DFT results

Within GGA-PBEsol, NaO12Pb4Ta3 (Im-3m, cubic) is found to have a C44 of 57.42 GPa, a Poisson's ratio from the Hill-averaged bulk and shear moduli of 0.290, a longitudinal wave speed c_L in a polycrystal of 4.986 km/s, a transverse elastic wave velocity in the polycrystal of 2.712 km/s and a Θ_D (elastic) of 378.8 K.
Experimentally, C14H10 (P21) at ambient pressure has a volume of 10.09 Å³/atom (diffraction). phenanthrene (C14H10) (under 1 GPa) was studied in HSE06+D3, where its cell volume per atom equals 9 A^3/atom.
AgAlY (P-62m, hexagonal) was studied in GGA-PBEsol (remark: without LO-TO splitting), where its highest phonon wavenumber at q = 0 (without LO–TO splitting) equals 262 1/cm.
Within r²SCAN, Hf2Ag2ZnF14 (C2/m) (at 5 GPa) is found to have a theoretical density of 6.192 g/cm^3, a mean nearest-neighbour (NN) spacing of 2.007 Å, a shortest F–neighbor distance in the first coordination shell of 1.978 Å, a distance from F to its farthest first-shell neighbor of 2.094 Å and a dilatation ΔV/V of -9.814 %.
Within PET-OMAD-S (machine-learned potential), CoPt2Si3Ti3 (P3m1, trigonal) (+2% biaxial strain parallel to (0001)) is found to have a strain energy per atom of 6.458 meV atom⁻¹ and a mean in-plane normal stress in the tension-positive convention of 3.152 GPa.
In the lab, SnTe (Fm-3m) shows a volume of 31.45 Å³/atom (diffraction). Within GGA-PBEsol, SnTe (F-43m, cubic) is found to have a cell volume per atom of 44 A^3/atom.
Within r2SCAN+D3(BJ), Hf3Zr2TiAu6 (Cmm2) (remark: doubtful: it includes the strain energy of another functional's geometry) is found to have an E_form of -0.6 eV per atom.
Within r²SCAN, In4NPSb2 (R3m, rhombohedral) (+1.5% biaxial strain parallel to (0001)) is found to have a calculated electronic band gap of 0.0 eV.